First-principles data

PBE+D3(BJ) run on HfZrN₂Cl₂ (C2/m), 2D form, 1L nanosheet finished: computed band gap = 2.13 eV
DFT-HSE06 run on In₅AlAsNSb₄ (Pm) (remark: doubtful: the step to a band edge, which was taken from another method's bands, may not hold here) finished: computed band gap = 0.00 eV
DFT-PBEsol run on zinc-blende SiGe (F-43m) finished: computed band gap = 0.47 eV [lab value: Si0.5Ge0.5 (alloy, amorphous): optical gap 1.45 eV (film, hydrogenated a-Si,Ge:H, about 50 at.% Ge, glow discharge, Tauc plot)]
rev-vdW-DF2 run on InGaSeTe (Cm), sheet, 1 layer finished: computed band gap = 1.21 eV
DFT-HSE06 run on rhombohedral BaTiO3 (R3m) finished: computed band gap = 3.56 eV [lab value: BaTiO3 (tetragonal perovskite): band gap 3.2 eV (approximate value)]
DFT-HSE06 run on CaMgSi (Pnma), (001) surface, 4.1 Å film finished: computed band gap = 0.76 eV [lab value: bulk CaMgSi (Pnma): band gap 0.26 eV (photoemission)]
PBE0 run on scandium phosphate(100) surface (I4̄), 14.3 Å thick film finished: computed band gap = 5.13 eV [lab value: bulk ScPO4 (I41/amd): band gap 7.2 eV]
mBJ run on AlGa₃N₄ (Pm3̄m) finished: computed band gap = 2.52 eV [lab value: Al0.25Ga0.75N (alloy): optical gap 4.2 eV (film, nanostructure, 10 K, approximate absorption edge, waveguide layer in GaN quantum dot heterostructure, photoluminescence excitation)]
HSE06@PBE run on LiGaO2 (Pna21), (010) surface, 9.6 Å film finished: computed band gap = 4.55 eV [lab value: bulk LiGaO2 (Pna21): band gap 5.2 eV]
DFT-r2SCAN run on titanium tetrachloride (C2/c) finished: computed band gap = 2.60 eV
DFT-PBE run on MgZn₃O₄ (Cm) finished: computed band gap = 1.26 eV [lab value: MgZn3O4 (alloy, P63mc): band gap 3.83 eV (film, optical absorption)]
DFT-HSE06 run on iron diboride (Pnma) finished: computed band gap = 1.20 eV
DFT-PBE run on Sn₂Si₄C₅Ge (Pm) finished: computed band gap = 0.00 eV
RPBE run on Cu₄Al₃(112̄0) surface (R3̄m), 6.7 Å thick film finished: computed band gap = 0.00 eV [lab value: bulk Cu4Al3 (monoclinic): band gap 0 eV (metallic, no gap)]
HSE06@PBE run on Sr₃Si₆N₂O₁₂ (P3̄) finished: computed band gap = 6.27 eV
PW91 run on In₂Ga₂PAs₃ (Cm) finished: computed band gap = 0.00 eV
optB86b-vdW run on laurionite-type HPbOBr(100) surface, 10.9 Å thick film finished: computed band gap = 2.79 eV
HSE06@PBE run on MgZn₂O₃ (Imm2) finished: computed band gap = 3.27 eV [lab value: MgZn2O3 (alloy, P63mc): band gap 3.99 eV (film, optical transmission)]
DFT (LDA) run on CoAuCuIn(110) surface (F4̄3m), 6.4 Å thick film finished: computed band gap = 0.00 eV
HSE06@PBE run on rock-salt barium oxide(110) surface (Fm3̄m), 7.9 Å thick film finished: computed band gap = 2.87 eV [lab value: bulk BaO (rocksalt, Fm-3m): band gap 4.0 eV]
HSE06@PBE run on InGaN₂(010) surface (Pmc2₁), 11.8 Å thick film finished: computed band gap = 1.28 eV [lab value: In0.5Ga0.5N (alloy, wurtzite, P63mc): band gap 1.75 eV (film, 295 K, optical absorption)]
DFT-r2SCAN run on LaAlRu (Imma) finished: computed band gap = 0.00 eV
PBE0@PBE run on Ga₃SbTe₆, 2D form finished: computed band gap = 1.27 eV
DFT-r2SCAN run on TaNbCl₈ (C2) finished: computed band gap = 1.21 eV